We ran HSE12 on the Cd₃HgS₂Se₂ (112̄0) surface (#160) (6.3 Å thick) and found that its calculated E_g is 2.52 eV.
We ran HSE06 on the Ag₅La₄Pd₂ (100) surface (#10) (14.8 Å thick) and found that its calculated E_g is 0.00 eV.
We ran HSEsol on AuAgSb (F-43m) and found that its calculated E_g is 0.00 eV.
When AlBa₂Pd₆Sb (#166) is calculated with HISS (remark: doubtful), the calculated E_g is 0.23 eV.
We ran PBEsol on Al₃As₃GaSb (#8) and found that its calculated E_g is 0.40 eV.
We ran HSEsol on a sheet of Sb3AsS6 (P21/m) (2 layers) and found that its calculated E_g is 1.05 eV.
When the CuGe₂Hf (100) surface (#129) (3.8 Å thick) is calculated with LDA, the calculated E_g is 0.00 eV. Measurements on bulk CuGe2Hf (P4/nmm) find a band gap of 0 eV (a metal, no gap).
We ran r2SCAN on the Ba₂CaF₆ (010) surface (#71) (8.9 Å thick) and found that its calculated E_g is 3.53 eV.